First-principles data

When BaMg₂PtSi (No. 107) is calculated with HSE06 hybrid DFT, the calculated band gap is 0.00 eV.
When Nb₄W (No. 87) (+0.75% (001) biaxial strain) is calculated with r2SCAN meta-GGA, the volume is 17.6 Å³/atom.
We ran PET-OMat-S (machine-learned potential) on AgCuHgPbTe₄ (No. 82) (remark: without LO-TO splitting) and found that its top optical phonon is 161 cm-1.
When CsRbThPbS₄ (No. 10) is calculated with DFT (PBEsol), the longitudinal speed of sound in a polycrystal is 3.577 km/s, the transverse speed of sound in a polycrystal is 2.001 km/s and the elastic Debye temperature is 213.1 K.
When Cu₂Ga₂SeSTe₂ (No. 5) is calculated with HISS, the volume is 23.6 Å³/atom.
When Ca3LaFe4C4 (I4mm) is calculated with optB86b-vdW+U, the density of states within about 0.4 eV of the Fermi level is 0.778 states/eV per atom.
As measured, Ta2Se (P4/nmm) has a = 3.375, c = 9.832 Å. We ran r2SCAN+D3(BJ) on Ta2Se (P4/nmm) and found that its lattice constant a is 3.364 Å, its lattice constant c is 9.903 Å, its density is 13.06 g/cm³ and its mean distance to the nearest neighbour is 2.717 Å.
When ScAlTa₂O₈ (No. 44) is calculated with DFT (PBEsol), the lowest optical phonon at the zone centre (negative if imaginary) is 80.79 cm⁻¹, the mean electronic relative permittivity is 5.019, the mean lattice thermal conductivity at 300 K is 8.051 W/(m K), the mean lattice thermal conductivity at 300 K with a single isotope of each element is 8.053 W/(m K) and the long-wavelength refractive index (mean over directions) is 2.240.
We ran HSE06 hybrid DFT on LiRh₂Ge (No. 71) and found that its calculated band gap is 0.00 eV.
We ran rev-vdW-DF2 on InAl4As2Sb3 (Cm) (-2% uniaxial strain along [010]) and found that its calculated smallest direct gap is 0.702 eV.
When Hg₃Zn₂Te₅ (No. 119) (+1.2% axial strain in the [001] direction) is calculated with DFT (PBEsol), the energy relative to the unstrained cell is 0.416 meV/atom and the uniaxial stress, positive in tension is 0.355 GPa.
We ran r2SCAN meta-GGA on MgCaO₂ (No. 59) and found that its volume is 11.6 Å³/atom.
We ran r2SCAN meta-GGA on Al2ScSn (P4/mmm) (on the lattice of Mg2ScSn) and found that its mean distance to the nearest neighbour is 3.080 Å and its mean distance from the Al site to its 12 nearest neighbours is 3.131 Å.
When CdCN₂ (No. 166) (+1% (0001) biaxial strain) is calculated with DFT (PBEsol), the static permittivity is 12.5.
We ran HSE06 hybrid DFT on Sr₃La₃AlGa₂Si₃ (No. 5) and found that its volume is 28.3 Å³/atom.
We ran r2SCAN meta-GGA on GaInB₃As₅ (No. 8) and found that its highest zone-centre vibration of the computed cell is 640.0 cm⁻¹ and its energy of mixing from GaB4As5 and GaIn4As5 in the Cm structure is 124.0 meV/atom.
We ran HSE06+D3(BJ) on TiSnS₃Te (No. 156) and found that its density of states within about 0.2 eV of the Fermi level is 0.377 states/eV per atom.
When Pt₂NiCuAl₂ (No. 160) (under +6.75% shear between [11̄00] and [112̄0]) is calculated with PET-OMat-S (machine-learned potential), the lowest optical phonon at the zone centre (negative if imaginary) is 55.58 cm⁻¹.
When IrRh₂Ga₃ (No. 123) is calculated with DFT (PBEsol), the density of states within about 0.2 eV of the Fermi level is 0.381 states/eV per atom, the shear modulus (Hill average) is 68.80 GPa, the Young's modulus (Hill average) is 187.1 GPa, the elastic constant C11 is 304.2 GPa, the elastic constant C12 is 181.3 GPa and the elastic constant C13 is 184.1 GPa.
When Cu₂Al (No. 225) (fixed Au₂Al cell) is calculated with MS2, the density of states within about 0.2 eV of the Fermi level is 0.446 states/eV per atom and the mean Fermi velocity is 10.14 10⁵ m/s.
When HfTi2Pt4P4 (I-42m) is calculated with DFT (PBEsol), the mean electron mass is 0.66 m_e.
When NbS₂F₂ (No. 2) is calculated with r2SCAN+D3(BJ), the energy of formation is -2.09 eV/atom.
When HfZrS₄ (No. 10) is calculated with HSE06+D3, the mean distance from Zr to its 6 nearest neighbours is 2.554 Å.
We ran HSE03 on K6Zn3O (C2/m) and found that its volume is 37.8 Å³/atom.